{"compound": "IrScAg2O4", "space_group": "No. 162", "system": "temperature: 300, grain: 50", "method": "r2SCAN", "maximum directional lattice thermal conductivity at 300 K from the Boltzmann transport equation with r2SCAN [W/mK]": 9.16, "isotopically pure average lattice thermal conductivity at 300 K (r2SCAN, BTE) [W/mK]": 7.42, "four-phonon scattering fraction for heat-carrying modes at 300 K from the Boltzmann transport equation with r2SCAN [%]": 16.9, "MFP below which phonons contribute 50% of κ_lat at 300 K (r²SCAN, BTE) [nm]": 45.4, "lattice thermal conductivity along the a axis at 300 K from the Boltzmann transport equation with r2SCAN [W/mK]": 6.51, "phonon thermal conductivity along b at 300 K from r²SCAN Boltzmann transport calculations [W/mK]": 6.51}
{"compound": "LuYO4", "space_group": "No. 8", "method": "r2SCAN", "maximum directional lattice thermal conductivity at 300 K from the Boltzmann transport equation with r2SCAN [W/mK]": 17.87}
{"compound": "Bi2SnCs5P", "space_group": "No. 14", "system": "temperature: 300", "method": "r2SCAN+rVV10", "maximum directional lattice thermal conductivity at 300 K from the Boltzmann transport equation with r2SCAN [W/mK]": 0.27, "isotopically pure average lattice thermal conductivity at 300 K (r2SCAN, BTE) [W/mK]": 0.25, "four-phonon scattering fraction for heat-carrying modes at 300 K from the Boltzmann transport equation with r2SCAN [%]": 12.4, "MFP below which phonons contribute 50% of κ_lat at 300 K (r²SCAN, BTE) [nm]": 15.9, "lattice thermal conductivity along the a axis at 300 K from the Boltzmann transport equation with r2SCAN [W/mK]": 0.22, "phonon thermal conductivity along b at 300 K from r²SCAN Boltzmann transport calculations [W/mK]": 0.26}
{"compound": "ScSbO4", "space_group": "No. 14", "method": "r2SCAN", "maximum directional lattice thermal conductivity at 300 K from the Boltzmann transport equation with r2SCAN [W/mK]": 23.96, "κ_lat/α_linear (r2SCAN, 300 K) [MW/m]": 5.43}
{"compound": "Cu2TiTe3", "space_group": "Pmmn", "system": "temperature: 300", "method": "r2SCAN+rVV10", "maximum directional lattice thermal conductivity at 300 K from the Boltzmann transport equation with r2SCAN [W/mK]": 2.67, "isotopically pure average lattice thermal conductivity at 300 K (r2SCAN, BTE) [W/mK]": 1.74, "four-phonon scattering fraction for heat-carrying modes at 300 K from the Boltzmann transport equation with r2SCAN [%]": 14.8, "MFP below which phonons contribute 50% of κ_lat at 300 K (r²SCAN, BTE) [nm]": 18.2, "lattice thermal conductivity along the a axis at 300 K from the Boltzmann transport equation with r2SCAN [W/mK]": 2.67, "phonon thermal conductivity along b at 300 K from r²SCAN Boltzmann transport calculations [W/mK]": 1.90}
{"compound": "Be3SeS2", "space_group": "Imm2", "method": "r2SCAN", "maximum directional lattice thermal conductivity at 300 K from the Boltzmann transport equation with r2SCAN [W/mK]": 78.28}
{"compound": "RuNi2Zr2GdSb3", "space_group": "No. 156", "system": "temperature: 300", "method": "r2SCAN", "remark": "without scattering by spins", "maximum directional lattice thermal conductivity at 300 K from the Boltzmann transport equation with r2SCAN [W/mK]": 7.11, "isotopically pure average lattice thermal conductivity at 300 K (r2SCAN, BTE) [W/mK]": 6.91, "lattice thermal conductivity along the a axis at 300 K from the Boltzmann transport equation with r2SCAN [W/mK]": 7.11, "phonon thermal conductivity along b at 300 K from r²SCAN Boltzmann transport calculations [W/mK]": 7.11, "lattice thermal conductivity κL in the c direction at 300 K from the phonon BTE with the r2SCAN functional [W/mK]": 6.03}
{"compound": "lanthanum scandium gallium garnet (La3Sc2Ga3O12)", "space_group": "No. 230", "system": "temperature: 300", "method": "r2SCAN", "maximum directional lattice thermal conductivity at 300 K from the Boltzmann transport equation with r2SCAN [W/mK]": 6.78, "isotopically pure average lattice thermal conductivity at 300 K (r2SCAN, BTE) [W/mK]": 6.82, "four-phonon scattering fraction for heat-carrying modes at 300 K from the Boltzmann transport equation with r2SCAN [%]": 3.1, "MFP below which phonons contribute 50% of κ_lat at 300 K (r²SCAN, BTE) [nm]": 184.7, "lattice thermal conductivity along the a axis at 300 K from the Boltzmann transport equation with r2SCAN [W/mK]": 6.78, "phonon thermal conductivity along b at 300 K from r²SCAN Boltzmann transport calculations [W/mK]": 6.78}
{"compound": "aluminum arsenate (AlAsO4)", "space_group": "No. 109", "system": "temperature: 300, grain: 20", "method": "r2SCAN", "maximum directional lattice thermal conductivity at 300 K from the Boltzmann transport equation with r2SCAN [W/mK]": 30.92, "isotopically pure average lattice thermal conductivity at 300 K (r2SCAN, BTE) [W/mK]": 27.83, "four-phonon scattering fraction for heat-carrying modes at 300 K from the Boltzmann transport equation with r2SCAN [%]": 3.0, "MFP below which phonons contribute 50% of κ_lat at 300 K (r²SCAN, BTE) [nm]": 77.4, "lattice thermal conductivity along the a axis at 300 K from the Boltzmann transport equation with r2SCAN [W/mK]": 26.24, "phonon thermal conductivity along b at 300 K from r²SCAN Boltzmann transport calculations [W/mK]": 26.24}
{"compound": "AlZnAsSe", "space_group": "No. 31", "method": "r2SCAN+rVV10", "maximum directional lattice thermal conductivity at 300 K from the Boltzmann transport equation with r2SCAN [W/mK]": 16.84}
{"compound": "HfSnO4", "space_group": "Cmmm", "system": "temperature: 300", "method": "r2SCAN", "maximum directional lattice thermal conductivity at 300 K from the Boltzmann transport equation with r2SCAN [W/mK]": 46.50, "isotopically pure average lattice thermal conductivity at 300 K (r2SCAN, BTE) [W/mK]": 33.54, "four-phonon scattering fraction for heat-carrying modes at 300 K from the Boltzmann transport equation with r2SCAN [%]": 3.6, "MFP below which phonons contribute 50% of κ_lat at 300 K (r²SCAN, BTE) [nm]": 75.2, "lattice thermal conductivity along the a axis at 300 K from the Boltzmann transport equation with r2SCAN [W/mK]": 25.28, "phonon thermal conductivity along b at 300 K from r²SCAN Boltzmann transport calculations [W/mK]": 26.95}
{"compound": "In3AgRbCsTe6", "space_group": "No. 15", "system": "temperature: 300", "method": "r2SCAN", "maximum directional lattice thermal conductivity at 300 K from the Boltzmann transport equation with r2SCAN [W/mK]": 0.26, "isotopically pure average lattice thermal conductivity at 300 K (r2SCAN, BTE) [W/mK]": 0.23, "four-phonon scattering fraction for heat-carrying modes at 300 K from the Boltzmann transport equation with r2SCAN [%]": 28.8, "MFP below which phonons contribute 50% of κ_lat at 300 K (r²SCAN, BTE) [nm]": 9.4, "lattice thermal conductivity along the a axis at 300 K from the Boltzmann transport equation with r2SCAN [W/mK]": 0.26, "phonon thermal conductivity along b at 300 K from r²SCAN Boltzmann transport calculations [W/mK]": 0.24}
{"compound": "GeSi3C4", "space_group": "I-42m", "system": "temperature: 300", "method": "r2SCAN", "maximum directional lattice thermal conductivity at 300 K from the Boltzmann transport equation with r2SCAN [W/mK]": 183.63, "isotopically pure average lattice thermal conductivity at 300 K (r2SCAN, BTE) [W/mK]": 225.96, "four-phonon scattering fraction for heat-carrying modes at 300 K from the Boltzmann transport equation with r2SCAN [%]": 1.0, "MFP below which phonons contribute 50% of κ_lat at 300 K (r²SCAN, BTE) [nm]": 679.8, "lattice thermal conductivity along the a axis at 300 K from the Boltzmann transport equation with r2SCAN [W/mK]": 183.63, "phonon thermal conductivity along b at 300 K from r²SCAN Boltzmann transport calculations [W/mK]": 183.63}
{"compound": "Zn2GeSiN4", "space_group": "No. 4", "method": "r2SCAN", "maximum directional lattice thermal conductivity at 300 K from the Boltzmann transport equation with r2SCAN [W/mK]": 53.07}
{"compound": "K2Ba3Ta2W2O15", "space_group": "P-3m1", "system": "temperature: 300", "method": "r2SCAN", "maximum directional lattice thermal conductivity at 300 K from the Boltzmann transport equation with r2SCAN [W/mK]": 3.05, "isotopically pure average lattice thermal conductivity at 300 K (r2SCAN, BTE) [W/mK]": 2.37, "four-phonon scattering fraction for heat-carrying modes at 300 K from the Boltzmann transport equation with r2SCAN [%]": 10.8, "MFP below which phonons contribute 50% of κ_lat at 300 K (r²SCAN, BTE) [nm]": 8.0, "lattice thermal conductivity along the a axis at 300 K from the Boltzmann transport equation with r2SCAN [W/mK]": 3.05, "phonon thermal conductivity along b at 300 K from r²SCAN Boltzmann transport calculations [W/mK]": 3.05}
{"compound": "MgB2C2", "space_group": "No. 60", "method": "r2SCAN", "maximum directional lattice thermal conductivity at 300 K from the Boltzmann transport equation with r2SCAN [W/mK]": 49.18, "lattice thermal conductivity enhancement on isotopic purification at 300 K (r2SCAN) [%]": 15.7}
{"compound": "ZnSi2PN5", "space_group": "No. 4", "method": "r2SCAN", "maximum directional lattice thermal conductivity at 300 K from the Boltzmann transport equation with r2SCAN [W/mK]": 42.33}
{"compound": "3R-tungsten disulfide", "system": "temperature: 300", "method": "r2SCAN+rVV10", "maximum directional lattice thermal conductivity at 300 K from the Boltzmann transport equation with r2SCAN [W/mK]": 197.41, "isotopically pure average lattice thermal conductivity at 300 K (r2SCAN, BTE) [W/mK]": 179.80, "four-phonon scattering fraction for heat-carrying modes at 300 K from the Boltzmann transport equation with r2SCAN [%]": 5.1, "MFP below which phonons contribute 50% of κ_lat at 300 K (r²SCAN, BTE) [nm]": 337.5, "lattice thermal conductivity along the a axis at 300 K from the Boltzmann transport equation with r2SCAN [W/mK]": 197.41, "phonon thermal conductivity along b at 300 K from r²SCAN Boltzmann transport calculations [W/mK]": 197.41, "measured": "WS2 (P63/mmc): thermal conductivity = 124 W/(m K) (in the basal plane, 295 K)"}
{"compound": "In3TlS3", "space_group": "No. 58", "system": "temperature: 300", "method": "r2SCAN", "maximum directional lattice thermal conductivity at 300 K from the Boltzmann transport equation with r2SCAN [W/mK]": 1.67, "isotopically pure average lattice thermal conductivity at 300 K (r2SCAN, BTE) [W/mK]": 1.02, "four-phonon scattering fraction for heat-carrying modes at 300 K from the Boltzmann transport equation with r2SCAN [%]": 13.0, "MFP below which phonons contribute 50% of κ_lat at 300 K (r²SCAN, BTE) [nm]": 14.2, "lattice thermal conductivity along the a axis at 300 K from the Boltzmann transport equation with r2SCAN [W/mK]": 0.55, "phonon thermal conductivity along b at 300 K from r²SCAN Boltzmann transport calculations [W/mK]": 0.82}
{"compound": "Al2MgSiN4", "space_group": "No. 31", "system": "temperature: 300", "method": "r2SCAN", "maximum directional lattice thermal conductivity at 300 K from the Boltzmann transport equation with r2SCAN [W/mK]": 107.77, "isotopically pure average lattice thermal conductivity at 300 K (r2SCAN, BTE) [W/mK]": 108.41, "four-phonon scattering fraction for heat-carrying modes at 300 K from the Boltzmann transport equation with r2SCAN [%]": 2.0, "MFP below which phonons contribute 50% of κ_lat at 300 K (r²SCAN, BTE) [nm]": 264.5, "lattice thermal conductivity along the a axis at 300 K from the Boltzmann transport equation with r2SCAN [W/mK]": 102.70, "phonon thermal conductivity along b at 300 K from r²SCAN Boltzmann transport calculations [W/mK]": 100.85}
{"compound": "Tl3KTe2SeS", "space_group": "No. 4", "system": "temperature: 300", "method": "r2SCAN+rVV10", "maximum directional lattice thermal conductivity at 300 K from the Boltzmann transport equation with r2SCAN [W/mK]": 0.56, "isotopically pure average lattice thermal conductivity at 300 K (r2SCAN, BTE) [W/mK]": 0.35, "four-phonon scattering fraction for heat-carrying modes at 300 K from the Boltzmann transport equation with r2SCAN [%]": 28.1, "MFP below which phonons contribute 50% of κ_lat at 300 K (r²SCAN, BTE) [nm]": 5.1, "lattice thermal conductivity along the a axis at 300 K from the Boltzmann transport equation with r2SCAN [W/mK]": 0.56, "phonon thermal conductivity along b at 300 K from r²SCAN Boltzmann transport calculations [W/mK]": 0.25}
{"compound": "garnet Sm3Li3Te2O12", "method": "r2SCAN", "maximum directional lattice thermal conductivity at 300 K from the Boltzmann transport equation with r2SCAN [W/mK]": 6.30}
{"compound": "hafnium silicate (HfSiO4)", "space_group": "No. 141", "system": "temperature: 300", "method": "r2SCAN", "maximum directional lattice thermal conductivity at 300 K from the Boltzmann transport equation with r2SCAN [W/mK]": 22.25, "isotopically pure average lattice thermal conductivity at 300 K (r2SCAN, BTE) [W/mK]": 20.44, "four-phonon scattering fraction for heat-carrying modes at 300 K from the Boltzmann transport equation with r2SCAN [%]": 3.2, "MFP below which phonons contribute 50% of κ_lat at 300 K (r²SCAN, BTE) [nm]": 88.9, "lattice thermal conductivity along the a axis at 300 K from the Boltzmann transport equation with r2SCAN [W/mK]": 19.32, "phonon thermal conductivity along b at 300 K from r²SCAN Boltzmann transport calculations [W/mK]": 19.32, "measured": "thermal conductivity = 13.3 W/(m K) (polycrystal, 97.6% dense, 303 K, laser flash and hot disk)"}
{"compound": "Tm3Ca2As3TeS", "space_group": "No. 8", "system": "temperature: 300", "method": "r2SCAN", "maximum directional lattice thermal conductivity at 300 K from the Boltzmann transport equation with r2SCAN [W/mK]": 6.22, "isotopically pure average lattice thermal conductivity at 300 K (r2SCAN, BTE) [W/mK]": 4.53, "four-phonon scattering fraction for heat-carrying modes at 300 K from the Boltzmann transport equation with r2SCAN [%]": 6.7, "MFP below which phonons contribute 50% of κ_lat at 300 K (r²SCAN, BTE) [nm]": 60.0, "lattice thermal conductivity along the a axis at 300 K from the Boltzmann transport equation with r2SCAN [W/mK]": 3.35, "phonon thermal conductivity along b at 300 K from r²SCAN Boltzmann transport calculations [W/mK]": 6.22}